We ran HSE06 hybrid DFT on monoclinic K₃Lu₃S₂Se₄ (C2/m) and found that its mean separation ⟨d⟩ between selenium and its 3 closest neighbors is 2.841 Å and its mean separation ⟨d⟩ between sulfur and its 3 closest neighbors is 2.716 Å.
When orthorhombic GaTi₃ (Pmmn) is calculated with DFT-LDA, the volume per atom is 15.3 Å³/atom. As measured, GaTi3 (P63/mmc) has a volume of 16.54 Å³/atom (diffraction).
We ran r2SCAN+D3(BJ)-ATM on AuGeTaO5 (C2/c) and found that its directionally averaged hole effective mass (harmonic mean) is 3.640 m0.
When GaAl2B2Sb5 (R3m) (-1% uniaxial strain along [0001]) is calculated with DFT (PBEsol), the lowest Γ-point phonon frequency excluding acoustic modes (imaginary reported as negative) is 34.94 cm^-1.
We ran r2SCAN meta-GGA on hexagonal niobium monoselenide (P6̄m2) and found that its cell parameter a is 3.442 Å, its unit-cell edge length c is 3.478 Å, its D_calc is 7.997 g/cm³, its avg. NN distance r_NN is 2.641 Å and its mean separation ⟨d⟩ between selenium and its 6 closest neighbors is 2.641 Å.
We ran MS-B86bl on orthorhombic CPb₅Si₂ (Cmm2) and found that its mean density of states in a window of roughly ±0.2 eV centred on E_F is 0.442 states/eV per atom.
We ran HSE06 hybrid DFT on cubic GaTa₃ (Pm3̄n) and found that its volume per atom is 17.2 Å³/atom.
When trigonal CaIO₆Rh (P312) is calculated with MACE-MPA-0+D3(BJ) (machine-learned potential), the formation enthalpy is -1.45 eV atom⁻¹.
We ran r2SCAN meta-GGA on tetragonal CaGaSiZn₂ (I4mm) and found that its lowest Γ-point phonon frequency excluding acoustic modes (imaginary reported as negative) is 86.14 cm^-1.
We ran HISS on In2Al2NP3 (Amm2) and found that its theoretical lowest direct band-gap energy E_dir is 0.500 eV.
We ran DFT (PBEsol) on rhombohedral BaLaO₆RuSr (R3) (-1.5% uniaxial strain along [11-20]) (remark: not the ground state; without LO-TO splitting) and found that its maximum zone-center phonon frequency (no LO-TO splitting) is 720 cm^-1.
We ran DD-RSH-CAM+SOC on monoclinic bismuth tetratitanate (C2/m) and found that its theoretical band gap is 4.07 eV. Experiment gives Bi2Ti4O11 (monoclinic, C2/c) an optical gap of 3.24 eV (powder, UV-Vis diffuse reflectance).